Simulation summary

NbO2 (space group I41/amd), -1.5% biaxial strain in the (001) plane, other dimensions held
functional: PBE+D3(BJ)-ATM
average DOS within approximately ±0.2 eV of the Fermi level: 0.224 states/eV per atom
strain energy per atom: 12.41 meV atom⁻¹
mean in-plane stress σ_∥ (positive = tensile): -11.89 GPa

trigonal Al₃NPAs (space group P3m1), under uniaxial strain of +1.5% in the [0001] direction
functional: vdW-DF-cx
atomic volume: 18.1 Å^3/atom

orthorhombic Ta₂Nb₃C₅ (space group Immm)
functional: PW91
remark: doubtful
average DOS within approximately ±0.2 eV of the Fermi level: 0.345 states/eV per atom

monoclinic Fe₃Pt₂Ni₅ (space group C2/m), under biaxial strain of +4.5% in the (001) plane, other dimensions fixed
functional: DFT-LDA
total magnetic moment per atom: 1.25 μ_B/atom

alpha2-Ti₃Al
functional: r2SCAN+rVV10
atomic volume: 16.5 Å^3/atom
experimental value: volume = 16.72 Å³/atom (300 K, diffraction)

TiVP₂S₆, free-standing 2D crystal, -1.6% in-plane biaxial strain
functional: DFT (PBE)
remark: doubtful
average DOS within approximately ±0.2 eV of the Fermi level: 0.328 states/eV per atom
spin polarization near the Fermi level: -99.81 %
highest spin magnetic moment among all atomic sites: 1.680 μB

tetragonal Sr₃InNbO₇ (space group I4mm)
functional: SevenNet-l3i5 (machine-learned potential)
remark: without LO-TO splitting
ω_max(Γ): 738 cm-1

eldfellite (NaFeS₂O₈)
functional: PET-OMat-S (machine-learned potential)
remark: without LO-TO splitting
ω_max(Γ): 1218 cm-1

Ga3ScO6 (space group Cm)
functional: DFT (PBEsol)
minimum first-shell coordination distance d_min of Ga: 1.835 Å
largest Ga–ligand distance in the first coordination shell: 2.101 Å

ZnCdSe2 (space group P3m1), +3.6% biaxial strain in the (0001) plane
functional: MACE-MPA-0 (machine-learned potential)
atomic volume: 28.2 Å^3/atom

orthorhombic Pb₂BiTaO₆ (space group Pmm2), external pressure of 3 GPa
functional: rev-vdW-DF2
largest Bi–ligand distance in the first coordination shell: 2.335 Å
volumetric strain: -4.874 %

monoclinic BaCaBi₂Sb₂ (space group Cm)
functional: DFT (PBE)
average DOS within approximately ±0.2 eV of the Fermi level: 0.494 states/eV per atom

Sc2InGaO6 (space group P-3m1), +1.5% uniaxial strain along [0001], other dimensions held
functional: DFT (PBE)
static dielectric constant κ: 36.7

TaNbMo3 (space group Cm)
functional: rev-vdW-DF2
atomic volume: 16.4 Å^3/atom

orthorhombic Fe₂CoPt (space group Cmcm)
functional: PET-OMat-S (machine-learned potential)
atomic volume: 12.8 Å^3/atom

orthorhombic SnGeN₂ (space group Ima2), (001) biaxial strain, ε = -2.25%
functional: GLLB-SC
orientationally averaged effective hole mass (harmonic average): 0.589 m_0